First-principles data

| Compound | Symmetry | Case | Functional | Remark | Result | experiment |
|---|---|---|---|---|---|---|
| Na2RbPS4 | I-42m, No. 121 | - | PET-OMat-S (machine-learned potential) | - | bulk modulus K 22 GPa | - |
| ScInN2 | P4/nmm, No. 129 | -0.75% biaxial strain parallel to (001) | HSE06 | - | computed band-gap energy 1.52 eV | - |
| Ag3TaSe4 | P-43m, No. 215 | - | PBEsol | - | static dielectric constant 6.1 | - |
| MgTl2SiSe4 | I-42m, No. 121 | -1% biaxial strain parallel to (001) | SCAN | - | computed minimum direct band gap 0.897 eV | - |
| Al4As2PSb | I-4, No. 82 | at the lattice parameters of Ga4As2PSb | HSE06 | - | mean nearest-neighbor separation 2.445 Å; average distance from the Al site to its 4 nearest neighbors 2.488 Å | - |
| IrGe2 | Fm-3m, No. 225 | - | r2SCAN | - | near-Fermi-level density of states (DOS, window half-width ≈ 0.2 eV) 0.400 states/eV per atom; Fermi-surface average of vF 7.455 10⁵ m/s | - |
| ZrPt3S8 | P-3m1, No. 164 | - | PET-OMat-S+D3(BJ) (machine-learned potential) | - | bulk modulus K 46 GPa | - |
| YSc2Al6 | P6/mmm | - | HSE06 | - | formation energy per atom -0.52 eV atom⁻¹ | - |
| CsSbTe2 | R3m | - | GW (G₀W₀@HSE06) | - | computed band-gap energy 1.40 eV | - |
| AgCd2GaSeS3 | Cm, No. 8 | - | PBEsol | - | directional harmonic mean hole mass ⟨1/mh*⟩⁻¹ 0.308 mₑ; arithmetic mean of the Voigt and Reuss shear moduli 18.81 GPa; Young's modulus E in the Hill approximation 51.31 GPa; highest Γ-point phonon frequency of the simulation cell 331.2 cm^-1; E_mix (ref. AgCd2GaS4 and AgCd2GaSe4, both I-42m) 3.050 meV atom⁻¹; VRH Poisson's ratio 0.364 | - |
| TiRhCu | C2/c | +1.5% biaxial strain in the (010) plane | MACE-MPA-0 (machine-learned potential) | - | strain energy 6.044 meV atom⁻¹; mean in-plane stress (negative in compression) 4.473 GPa | - |
| AlTe | P-3m1, No. 164 | - | HSE06+D3 | - | computed minimum direct band gap 2.318 eV | - |
| chalcopyrite MgSiN2 | - | pressure: 20 GPa | r²SCAN0 | - | computed band-gap energy 6.05 eV | MgSiN2 (wurtzite-type superstructure, orthorhombic, Pna21) at ambient pressure: band gap = 5.6 eV (powder, X-ray absorption and emission spectroscopy) |
| MgAgAuGeS4 | I-4, No. 82 | - | MACE-MPA-0 (machine-learned potential) | - | formation energy per atom -0.47 eV atom⁻¹ | - |
| K3Sc3Se2STe3 | Cm, No. 8 | uniaxial strain ε = +1.6% along [100] | r2SCAN | - | cell volume per atom 28.9 A^3/atom | - |
| RbKLiBi | P21/m, No. 11 | - | PBEsol | - | electron effective mass 0.10 mₑ | - |
| Cu2NiPt | P4/mmm, No. 123 | - | PBEsol | - | Fermi-surface average of vF 2.394 10⁵ m/s; arithmetic mean of the Voigt and Reuss shear moduli 69.71 GPa; Young's modulus E in the Hill approximation 188.6 GPa; single-crystal elastic constant C11 268.7 GPa; single-crystal elastic constant C12 189.6 GPa; single-crystal elastic constant C13 184.7 GPa | - |
| Na2SrCdCl6 | Fm-3m, No. 225 | - | HSE06 | - | computed band-gap energy 4.95 eV | - |
| AuInTe4 | C2/m, No. 12 | - | HSE06 | - | softest optical mode frequency at q = 0 (negative if unstable) 36.98 cm^-1 | - |
| Ru7Pd | Im-3m, No. 229 | at the lattice parameters of Fe7Pd | HSEsol | - | softest optical mode frequency at q = 0 (negative if unstable) -347.9 cm^-1 | - |
| KAuP2 | Cm | - | PBEsol | without LO-TO splitting | highest optical phonon frequency at Γ 471 cm^-1 | - |
| CsLiSnBr2Cl4 | C2, No. 5 | - | HSE06 | - | density 2.993 g/cm³; mean nearest-neighbor separation 2.611 Å; cell parameter a 6.778 Å; b-axis lattice constant 11.60 Å; cell parameter along the c axis 7.920 Å; interaxial angle β in the conventional cell 93.28 ° | - |
| CoCu3 | R-3m, No. 166 | at the lattice parameters of CoPt3 | OFR2 | - | near-Fermi-level density of states (DOS, window half-width ≈ 0.2 eV) 0.599 states/eV per atom; Fermi-surface average of vF 4.839 10⁵ m/s; spin polarisation near the Fermi level -42.92 %; maximum spin magnetic moment on a single atom 1.964 μB | - |
| SrMgCdN2 | I4mm, No. 107 | at the lattice parameters of SrMgZnN2 | r2SCAN | - | computed minimum direct band gap 0.806 eV | - |
| MgFeNi2C | P4/mmm, No. 123 | uniaxial strain ε = -1% along [100] | r2SCAN | doubtful | strain energy 0.883 meV atom⁻¹; uniaxial stress (+ tensile, − compressive) -2.708 GPa | - |
| PtAuAl4 | P4/mmm, No. 123 | - | HSE06 | - | cell volume per atom 17.7 A^3/atom | - |
| PtNi3O6 | R3 | - | HSE06 | - | computed band-gap energy 1.82 eV | - |
| W4Cu | I4/m, No. 87 | - | HSE06 | doubtful: it includes the strain energy of another functional's geometry | formation energy per atom 0.39 eV atom⁻¹ | - |
| Ca2Au | I4/mmm, No. 139 | - | optB88-vdW | without LO-TO splitting | highest optical phonon frequency at Γ 201 cm^-1 | - |
| BaCu3O4 | Cmmm, No. 65 | +1% biaxial strain parallel to (010) | r2SCAN | - | cell volume per atom 15.2 A^3/atom | unstrained BaCu3O4 (Cmmm): volume = 14.97 Å³/atom (diffraction) |
| Co2RhAl | P4/mmm, No. 123 | - | HISS | - | computed band-gap energy 0.00 eV | - |
| ZrSi2C3 | Imm2, No. 44 | uniaxial strain ε = -1.5% along [010] | r2SCAN | - | strain energy 1.842 meV atom⁻¹; uniaxial stress (+ tensile, − compressive) -3.239 GPa | - |